DFT results

Crystal; Space group; Case; experimental value; Functional; Remark; Result
Ge3Si; #187; -; -; HSE06 hybrid DFT; -; calculated smallest direct gap 0.905 eV
CsCl-type YRh; -; external pressure of 2 GPa; YRh (Pm-3m) at ambient pressure: volume 19.77 Å³/atom (diffraction); DFT (PBE); -; atomic volume 19.9 Å³ per atom
MgSiO3; #12; +1% (001) biaxial strain; -; DFT (PBEsol); -; "largest Si–ligand distance in the first coordination shell 1.627 Å; relative change in the (001) interplanar spacing -0.809 %"
YCuZn; #44; -; -; PET-OMat-S (machine-learned potential); -; "G_H 19.57 GPa; Hill-averaged Young's modulus 53.67 GPa; polycrystalline Poisson's ratio ν (Hill average) 0.371; longitudinal wave velocity of the polycrystalline aggregate 3.874 km/s; speed of sound (shear waves, polycrystal) 1.754 km/s; θ_D from elastic constants 220.8 K"
Li2TaNbO6; #146; -; -; HSE06 hybrid DFT; -; calculated smallest direct gap 5.101 eV
zinc-blende GeC; F-43m; -2.25% biaxial strain in the (110) plane, other dimensions held; -; DFT (PBEsol); -; electron effective mass 0.32 mₑ
GeCSi6; #146; -2% (0001) biaxial strain; -; LAK; -; density of states N(E) averaged over approximately E_F ± 0.2 eV 0.114 states/eV per atom
W2SSeTe2; #156; -; -; DFT-LDA; -; calculated smallest direct gap 1.210 eV
CePbGa2O6; R32; -0.75% uniaxial strain along [0001]; -; DFT (PBE); -; calculated smallest direct gap 0.486 eV
Ru; Fm-3m; -; Ru (hcp, P63/mmc): shear modulus 173 GPa (298 K, annealed), Young's modulus 414 GPa (293 K, static); DFT (PBEsol); -; "density of states N(E) averaged over approximately E_F ± 0.2 eV 1.051 states/eV per atom; ⟨v_F⟩ 6.969 10⁵ m/s; G_H 209.7 GPa; Hill-averaged Young's modulus 522.9 GPa; elastic constant C11 528.6 GPa; elastic constant C12 252.3 GPa"
L10 AuAg; #123; -1.5% uniaxial deformation along [100]; -; DFT (PBE); -; atomic volume 17.8 Å³ per atom
Pb2GeSn; #156; -; -; DFT (PBEsol); -; "density of states N(E) averaged over approximately E_F ± 0.2 eV 0.258 states/eV per atom; ⟨v_F⟩ 4.292 10⁵ m/s"
Mo6PbS8; R-3; -; volume 18.63 Å³/atom (diffraction); DFT (PBEsol); -; atomic volume 18.2 Å³ per atom
CdZn2Te3; #156; -; -; GW (G₀W₀@PBE); -; calculated energy gap 1.40 eV
Mg4SnSiO8; P3m1; -; -; revTPSS; -; formation energy from the elements -2.46 eV/atom
CoNiSi4; #123; +2% uniaxial deformation along [001]; -; DFT (PBE); without LO-TO splitting; highest optical phonon frequency at Γ 389 cm⁻¹
Hf3ZrSe8; P-1; -; -; PBE+D3(BJ); -; energy relative to the C2/m ordering -0.071 meV per atom
SnSiGe2; #160; -1% (10-10) biaxial strain; -; DFT (PBEsol); -; atomic volume 24.4 Å³ per atom
CaCd2P2; P-3m1; -; volume 22.28 Å³/atom (diffraction); DFT (PBEsol); -; atomic volume 21.7 Å³ per atom
SnSi4Ge5; #8; -; -; DFT (PBE); -; "hole effective mass m_h* harmonically averaged over directions 0.090 mₑ; G_H 49.45 GPa; Hill-averaged Young's modulus 118.6 GPa; polycrystalline Poisson's ratio ν (Hill average) 0.199; Vickers hardness (empirical model) 7.467 GPa"
Al2PAs; #160; external pressure of 1.5 GPa; -; DFT (PBE); -; static relative permittivity 10.8
AgVO3; #227; -; -; r2SCAN+D3(BJ); -; electron effective mass 0.61 mₑ
Mn6Ga2CN; #123; -; -; DFT (PBE); -; atomic volume 10.9 Å³ per atom
GaAlSe3; #12; -; -; r2SCAN meta-GGA; -; formation energy from the elements -0.77 eV/atom